First-principles data

Na<sub>3</sub>Mn<sub>2</sub>P<sub>3</sub> (P2<sub>1</sub>, no. 4); DFT-r2SCAN; D<sub>calc</sub> 2.86 g/cm^3; E<sub>hull</sub> (compound itself excluded from the hull) 33 meV atom⁻¹; cohesive energy per atom 3.11 eV per atom
MnZn (P4/mmm, no. 123), NSP calculation; DFT-r2SCAN; D<sub>calc</sub> 8.41 g/cm^3; cohesive energy per atom 1.84 eV per atom; density of states at the Fermi level 1.613 per eV per atom
CdHf<sub>2</sub>O<sub>5</sub> (Cmcm, no. 63), (023) slab; DFT-r2SCAN; surface energy σ 1.04 J/m^2
YNbCo (I4/mmm); DFT-r2SCAN; magnetic moment 0.00 μB/atom
Sc<sub>4</sub>N (Cmce, no. 64); DFT-r2SCAN; magnetic moment 0.59 μB/atom
ordered Hg<sub>0.5</sub>Zn<sub>0.5</sub>F<sub>2</sub> (Cmc2<sub>1</sub>, no. 36); G0W0@HSE06; minimum direct energy gap E<sub>g</sub> from HSE06-based G₀W₀ 5.56 eV; difference between the lowest direct and fundamental band gaps (E<sub>dir</sub> − E<sub>g</sub>) from G₀W₀ on top of HSE06 0.00 eV
Ni<sub>3</sub>As<sub>2</sub> (Imm2, no. 44); r2SCAN+rVV10; volume 13.2 Å³/atom
IrZn<sub>2</sub>Sb (Cmcm, no. 63); r2SCAN+rVV10; formation energy -0.12 eV per atom
AlN<sub>3</sub> (C2, no. 5); DFT-r2SCAN; magnetic moment 0.00 μB/atom
LiScNb<sub>2</sub>Fe<sub>4</sub>P<sub>4</sub> (Pmma, no. 51); DFT-r2SCAN; magnetic moment 0.00 μB/atom
K2Nb3VO11 (P1); DFT-r2SCAN; shear modulus G 75 GPa; E 190 GPa
Hf<sub>2</sub>Nb<sub>2</sub>Mn<sub>6</sub>GaAl (P-3m1, no. 164), (0001) slab; DFT-r2SCAN; surface energy σ 2.33 J/m^2
Mg<sub>11</sub>Mn<sub>8</sub>Fe<sub>2</sub>Ge<sub>8</sub>VO<sub>40</sub> (R-3m, no. 166); r2SCAN+U; formation energy -2.35 eV per atom
Pd<sub>5</sub>Ag<sub>2</sub>Si<sub>3</sub> (Pmc2<sub>1</sub>, no. 26); DFT-r2SCAN; D<sub>calc</sub> 9.33 g/cm^3; E<sub>hull</sub> (compound itself excluded from the hull) 37 meV atom⁻¹; cohesive energy per atom 4.50 eV per atom; density of states at the Fermi level 0.19 per eV per atom
CdO (P6<sub>3</sub>/mmc, no. 194); r2SCAN+rVV10; formation energy -1.24 eV per atom [observed: CdO (Fm-3m): formation enthalpy = -258.4 kJ/mol (298 K, Kubaschewski thermochemical tables)]
K<sub>4</sub>CdP<sub>2</sub> (R-3m, no. 166); DFT-r2SCAN; computed band-gap energy 1.18 eV
Mg<sub>3</sub>N<sub>2</sub> (R-3c, no. 167); DFT-r2SCAN; volume 12.0 Å³/atom
ScMoO<sub>2</sub> (P2/c, no. 13); DFT-r2SCAN; formation energy -2.38 eV per atom
Tl<sub>2</sub>MoSe<sub>4</sub> (Pnma, no. 62); r2SCAN+rVV10; formation energy -0.44 eV per atom
Ba11Fe6O8(AsO4)8 (C2); DFT-r2SCAN; volume 16.1 Å³/atom
CuO (Pbam, no. 55); r2SCAN+U; magnetic moment 0.00 μB/atom
epsilon-Fe<sub>2</sub>O<sub>3</sub>; r2SCAN+U; maximum magnetic moment on an individual atom 3.90 μB; μ<sub>0M</sub> 0.00 T; energetic preference for ferromagnetism over the lowest-lying alternative ordering -234 meV per magnetic atom [observed: Fe2O3 (Pna21): ordered moment = 3.9 μB (nanostructure, for Fe, neutron powder diffraction at 200 K), saturation moment per atom = 0.09378 μB (nanostructure, 5 K, SQUID magnetometry)]
Hf<sub>4</sub>Fe<sub>4</sub>Ge<sub>3</sub>Si<sub>4</sub> (I4/mmm, no. 139), double counting: fixed, kelvin: 600; PBEsol+DMFT at 600 K with a fixed double counting, paramagnetic; E<sub>g</sub> (DMFT, paramagnetic) 0.0 eV; mass renormalisation factor within DMFT 1.70; DMFT Sommerfeld coefficient per mole of formula units 64.7 mJ/(mol K²); largest dynamically screened local magnetic moment along a single axis in the paramagnetic phase (DMFT) 0.60 μB; largest DMFT instantaneous local moment m<sub>inst</sub> along the spin quantisation axis 1.80 μB
YBC (Cmcm, no. 63); DFT-r2SCAN; magnetic moment 0.00 μB/atom
FeRhAl<sub>2</sub> (P4/mmm, no. 123), (110) slab; DFT-r2SCAN; workfunction 4.75 eV
Mg3Ta2N4 (P-3m1); DFT-r2SCAN; volume 11.5 Å³/atom
HgReO3 (P-1); r2SCAN+rVV10; formation energy -1.38 eV per atom
CaFe<sub>2</sub>ScN<sub>3</sub> (P-4m2, no. 115); DFT-r2SCAN; magnetic moment 0.00 μB/atom
Ba<sub>3</sub>Fe<sub>4</sub>O<sub>9</sub> (Im-3, no. 204); r2SCAN+U; D<sub>calc</sub> 4.50 g/cm^3; E<sub>hull</sub> (compound itself excluded from the hull) 59 meV atom⁻¹
Cu<sub>2</sub>ZnO<sub>4</sub> (Fd-3m, no. 227); DFT-HSE06; computed band-gap energy 1.68 eV
SnSb<sub>2</sub>O<sub>7</sub> (Pnna, no. 52); r2SCAN+rVV10; computed band-gap energy 0.97 eV
LaMoO<sub>3</sub> (Pnma, no. 62), (121) slab; r2SCAN+U; surface energy σ 1.46 J/m^2